Calculated properties

ordered Si$_{0.5}$Ge$_{0.25}$Sn$_{0.25}$(11$\bar{2}$0) slab (P3m1, #156), 4.0 Å slab, dangling bonds saturated with H | DFT (LDA) | valence band maximum below the vacuum level: 5.57 eV
ordered Ga$_{0.5}$Al$_{0.5}$As(010) slab (Pmc2$_{1}$, #26), thickness t = 6.9 Å | PBEsol+D3(BJ) | valence band maximum below the vacuum level: 5.18 eV
Ga2AlAs2Sb (Cm), (010) surface, 6.3 Å film | DFT-PBE | valence band maximum below the vacuum level: 4.97 eV
InGa4P3As2 (Cm), (010) surface, 4.0 Å film | DFT (r2SCAN) | valence band maximum below the vacuum level: 5.63 eV
bismuth antimonide, film, in (11$\bar{2}$0) orientation,, thickness t ≈ 9 Å | HSE06@PBE | valence band maximum below the vacuum level: 4.58 eV
ZnSiP2 (R3m), (11-20) surface, 3.8 Å film | DFT-PBEsol | valence band maximum below the vacuum level: 5.87 eV
Sn3GeSe8 (P-3m1), sheet, 1 layer | DFT (LDA) | valence band maximum below the vacuum level: 5.99 eV
zirconium(IV) oxide(001) slab (Pnma, #62), thickness t = 14.5 Å | DFT (r2SCAN) | valence band maximum below the vacuum level: 6.40 eV
antiferrodistortive strontium titanium trioxide(100) slab, thickness t = 8.2 Å | hybrid DFT (HSE06) | valence band maximum below the vacuum level: 7.17 eV [measured: SrTiO3 (cubic perovskite, Pm-3m): ionisation energy = 7.5 eV ((001) face, photoelectron spectroscopy)]
dicesium tin hexaiodide(111) slab (Fm$\bar{3}$m, #225), thickness t = 7.0 Å | PBE0@PBE | valence band maximum below the vacuum level: 6.86 eV [measured: Cs2SnI6 (Fm-3m): ionisation energy = 5.92 eV (approximate value, X-ray photoelectron spectroscopy)]
monoclinic SnGe$_{3}$AsS$_{2}$Cl (Pm), two-dimensional crystal, 1-layer | rev-vdW-DF2 (remark: doubtful) | valence band maximum below the vacuum level: 4.38 eV
boron nitride, silicon on the boron site ($\mathrm{Si_{B}}$) in a sheet, with 11.1% silicon | DFT (LDA) | valence band maximum below the vacuum level: 4.63 eV
ZrGeO4 (I41/a), (001) surface, 5.3 Å film | DFT-PBEsol | valence band maximum below the vacuum level: 7.41 eV
Br$_{6}$PbSn (R3, #146), two-dimensional crystal, 2-layer stack | DFT-PBE (remark: doubtful) | valence band maximum below the vacuum level: 6.98 eV
lithium indium ditelluride(11$\bar{2}$0) slab (P3m1, #156), thickness t = 4.5 Å | HSE06+D3(BJ) | valence band maximum below the vacuum level: 6.37 eV
ordered Ga$_{0.75}$Al$_{0.25}$N(11$\bar{2}$0) slab (P3m1, #156), thickness t = 6.3 Å | HSE06@PBE | valence band maximum below the vacuum level: 6.75 eV